{"formula": "ScAgSn intermetallic", "sg": "F-43m", "xc": "WC", "density of states within about 0.2 eV of the Fermi level [states/eV per atom]": 0.149}
{"formula": "rock-salt lanthanum monosulfide", "sg": "Fm-3m", "case": "biaxially strained by -2.4% in the (001) plane, cell otherwise fixed", "xc": "PBEsol", "density of states within about 0.2 eV of the Fermi level [states/eV per atom]": 0.523, "mean Fermi velocity [10⁵ m/s]": 7.377, "Drude plasma energy (mean over directions) [eV]": 6.078, "Drude plasma energy (in the basal plane) [eV]": 6.159, "Drude plasma energy (along c) [eV]": 5.911, "resistivity times mean free path, ρλ (mean over directions) [10⁻¹⁶ Ω m²]": 10.75}
{"formula": "aluminum", "case": "biaxially strained by +1% in the (110) plane, cell otherwise fixed", "experiment": "unstrained Al (Fm-3m): plasma energy = 15 eV, product of resistivity and mean free path = 7.6 10⁻¹⁶ Ω m² (single crystal, by Fuchs' model, residual resistivity against thickness)", "xc": "RPBE", "density of states within about 0.2 eV of the Fermi level [states/eV per atom]": 0.417, "mean Fermi velocity [10⁵ m/s]": 14.49, "Drude plasma energy (mean over directions) [eV]": 12.47, "resistivity times mean free path, ρλ (mean over directions) [10⁻¹⁶ Ω m²]": 5.054, "energy relative to the unstrained cell [meV/atom]": 1.637, "mean in-plane stress, positive in tension [GPa]": 1.623}
{"formula": "lithium gallium antimonide LiGaSb", "sg": "P6₃/mmc", "xc": "PBEsol", "density of states within about 0.2 eV of the Fermi level [states/eV per atom]": 0.206, "Drude plasma energy (mean over directions) [eV]": 5.407, "Drude plasma energy (in the basal plane) [eV]": 4.024, "Drude plasma energy (along c) [eV]": 7.439, "resistivity times mean free path, ρλ (mean over directions) [10⁻¹⁶ Ω m²]": 17.87, "resistivity times mean free path, ρλ (in the basal plane) [10⁻¹⁶ Ω m²]": 26.47}
{"formula": "NiRu₂Al intermetallic", "sg": "F-43m", "xc": "LDA", "density of states within about 0.2 eV of the Fermi level [states/eV per atom]": 1.184, "mean Fermi velocity [10⁵ m/s]": 1.643}
{"formula": "ScPd₂Al intermetallic", "sg": "Fm-3m", "case": "in the ScPd₂Sn lattice", "xc": "PBEsol", "density of states within about 0.2 eV of the Fermi level [states/eV per atom]": 0.509, "mean Fermi velocity [10⁵ m/s]": 6.254}
{"formula": "NiAs-type platinum monobismuthide", "xc": "PBEsol", "density of states within about 0.2 eV of the Fermi level [states/eV per atom]": 0.456, "mean Fermi velocity [10⁵ m/s]": 9.015, "shear modulus (Hill average) [GPa]": 33.11, "Young's modulus (Hill average) [GPa]": 91.15, "elastic constant C11 [GPa]": 155.3, "elastic constant C12 [GPa]": 109.2}
{"formula": "copper", "experiment": "plasma energy = 8.8 eV (Drude fit to optical data)", "xc": "PBEsol", "density of states within about 0.2 eV of the Fermi level [states/eV per atom]": 0.298, "mean Fermi velocity [10⁵ m/s]": 10.86, "Drude plasma energy (mean over directions) [eV]": 9.060, "resistivity times mean free path, ρλ (mean over directions) [10⁻¹⁶ Ω m²]": 6.538}